BaCaRu2O6 (No. 121); DFT (PBE); atomic volume 13 Å3/atom
CdZnMo2O8 (P2), -0.8% biaxial strain in the (100) plane; DFT (PBEsol); E_strained − E_unstrained 1.216 meV/atom; mean in-plane stress (negative in compression) -1.544 GPa
HfZrSe4, 2D sheet; HSE06@PBE; calculated energy gap 1.4 eV
Ge3Si3N8 (No. 6), (010) in-plane biaxial strain of -0.8%; DFT (PBEsol); directionally averaged hole effective mass (harmonic mean) 1.198 m_e; E_strained − E_unstrained 2.284 meV/atom; mean in-plane stress (negative in compression) -3.846 GPa
rock-salt SrTe (Fm-3m), -0.8% biaxial strain in the (001) plane; PBEsol+SOC (remark: doubtful); effective mass of electrons 0.33 m_e
ZrMoCo4 (No. 216); DFT (PBE); D(E) averaged from about 0.2 eV below to about 0.2 eV above EF 1.651 states/eV per atom
In2GaYN4 (Pm), at 6 GPa; DFT (PBEsol); atomic volume 14 Å3/atom
Fe4GaAlB4 (No. 65), spin-unpolarized; DFT (PBEsol) (remark: doubtful: it includes the strain energy of another functional's geometry); total energy with respect to the ferromagnetically initialised solution 45.50 meV per Fe atom
CdHgSe2 (No. 156), uniaxially strained by -0.75% along [1-100]; DFT (PBE); minimum optical phonon frequency ω_min at the Γ point (imaginary modes negative) 27.39 cm-1
FeTaS4 (No. 187), (0001) in-plane biaxial strain of +3%; DFT (PBE); D(E) averaged from about 0.2 eV below to about 0.2 eV above EF 0.681 states/eV per atom; spin polarisation near the Fermi level -20.48 %; largest single-site spin moment (m_max) 1.557 Bohr magnetons
TiVO4 (No. 113); DFT (PBEsol); D(E) averaged from about 0.4 eV below to about 0.4 eV above EF 0.393 states/eV per atom; spin polarisation near the Fermi level 80.71 %; largest single-site spin moment (m_max) 0.720 Bohr magnetons
CaMn2SbBi (P3m1); r2SCAN meta-GGA (remark: doubtful); D(E) averaged from about 0.2 eV below to about 0.2 eV above EF 0.125 states/eV per atom
TaNbN2 (Pmma); RPBE; atomic volume 11 Å3/atom
Rb3Au3Sb2 (No. 166), uniaxially strained by -2.25% along [0001]; DFT (PBE); atomic volume 35 Å3/atom; vs observed: unstrained Rb3Au3Sb2 (R-3m): volume = 32.49 Å³/atom (diffraction)
SbTaS4 (No. 187); rVV10; elastic stiffness constant C33 47.06 GPa; elastic stiffness constant C44 4.43 GPa
LaPt5 (No. 191), (0001) in-plane biaxial strain of -1.5%; DFT (PBEsol); E_strained − E_unstrained 10.06 meV/atom; mean in-plane stress (negative in compression) -5.846 GPa
HfCo2 (No. 227), under 3 GPa pressure; r2SCAN meta-GGA; atomic volume 13 Å3/atom; vs observed: HfCo2 (Fd-3m) at ambient pressure: volume = 13.68 Å³/atom (diffraction)
InScN2 (No. 33), uniaxially strained by -1.2% along [100]; PET-OMAD-S (machine-learned potential); atomic volume 15 Å3/atom
PtSn4 (No. 68), uniaxially strained by +1.5% along [001]; DFT (PBEsol) (remark: doubtful: the k-mesh, or the interpolation on it, may be too coarse); E_strained − E_unstrained 1.674 meV/atom; tension-positive uniaxial stress 1.635 GPa
Ga3PSb2 (No. 44), (010) in-plane biaxial strain of -1.2%; r²SCAN+rVV10; atomic volume 25 Å3/atom
Cd2Mn3O8 (No. 12), (010) plane strained biaxially by +3%, remaining dimensions unchanged; DFT-LDA; largest single-site spin moment (m_max) 2.743 Bohr magnetons; mean in-plane stress (negative in compression) 10.38 GPa
HgPb3STe3 (No. 25); DFT (PBEsol); atomic volume 31 Å3/atom
Sn3Ge2 (No. 166); rVV10; ρ 6.429 g/cm3; mean nearest-neighbour (NN) spacing 3.170 angstrom; unit cell dimension a 3.374 angstrom; c-axis lattice parameter 39.40 angstrom; mean bond length between the Sn site and its 12 nearest neighbours 3.352 angstrom
HgBiO2 (No. 99), under 8 GPa pressure; rVV10; atomic volume 16 Å3/atom
CdZnCl4 (No. 12); PBE+D3(BJ); calculated Eg^dir 3.846 eV
SrMnF5 (No. 19); PBE+U; largest single-site spin moment (m_max) 3.830 Bohr magnetons
PbSiGe2 (P3m1); DFT-LDA (remark: doubtful: it includes the strain energy of another functional's geometry); formation enthalpy 0.3 eV per atom
ZrCl4 (P2/c), on the lattice of SnCl4; DFT (PBE); calculated Eg^dir 3.546 eV
TeO2, 2D sheet; HSE06@PBE; calculated Eg^dir 3.716 eV
L12 NbCo3, (001) in-plane biaxial strain of -1%; PET-OMAD-S (machine-learned potential) (remark: without LO-TO splitting); highest Γ-point phonon frequency 264 cm-1
GeTe, 2D sheet; DFT-LDA; directionally averaged hole effective mass (harmonic mean) 0.091 m_e
HfZrTi2S8 (No. 6), (001) in-plane biaxial strain of -1.2%; DFT (PBE); calculated energy gap 0.4 eV